crystal  symmetry  functional  bulk modulus [GPa]  observed
Re<sub>2</sub>P  Pnma  rev-vdW-DF2  305  bulk modulus = 304 GPa (powder)
BaMnF4  Cmc21  PBE+U, Reuss's bound, as under hydrostatic pressure  49  -
CoFe2O4  Imma  PET-OMat, Reuss's bound at 300 K, on a structure that the potential relaxed and DFT didn't  155  CoFe2O4 (Fd-3m): bulk modulus = 185.7 GPa (single crystal, from measured single-crystal elastic constants)
spinel cobalt(II,III) oxide  -  PBEsol, Reuss's bound at 300 K, on the crystal relaxed again in that  228  bulk modulus = 190 GPa
AlNb<sub>4</sub>C<sub>3</sub> MAX phase  -  vdW-DF-cx  227  -
platinum  -  r²SCAN+D3  286  bulk modulus = 277 GPa (298 K)
ulexite (NaCaB<sub>5</sub>O<sub>6</sub>(OH)<sub>6</sub>·5H<sub>2</sub>O)  -  revTPSS  31  -
magnesium ferrite  Imma  HSE06 hybrid DFT  186  MgFe2O4 (alloy, Fd-3m): bulk modulus = 176.3 GPa (ultrasonics at 300 MPa)
NZP-type RbTi<sub>2</sub>P<sub>3</sub>O<sub>12</sub>  -  DFT-LDA  129  bulk modulus = 104 GPa (R-3c, single crystal, high-pressure single-crystal XRD)
orthorhombic CaZrO3  Pnma  revTPSS  155  bulk modulus = 154 GPa
zinc oxide  -  revPBE  120  bulk modulus = 136 GPa (wurtzite (B4), powder, 300 K, high-pressure XRD)
AlB2-type tantalum diboride  P6/mmm  r²SCAN, Reuss's bound at 300 K  302  bulk modulus = 336.3 GPa (AlB2-type hexagonal, powder, equation of state from high-pressure X-ray diffraction)
manganese metasilicate clinopyroxene  -  r²SCAN0  86  bulk modulus = 102 GPa (clinopyroxene P21/c)
L12 Rh<sub>3</sub>Zr  -  revPBE+D3  238  -
GdCOB  Cm  r²SCANh  109  -
europium  Im-3m  B3LYP  12  Eu (bcc, Im-3m): bulk modulus = 8.3 GPa (300 K)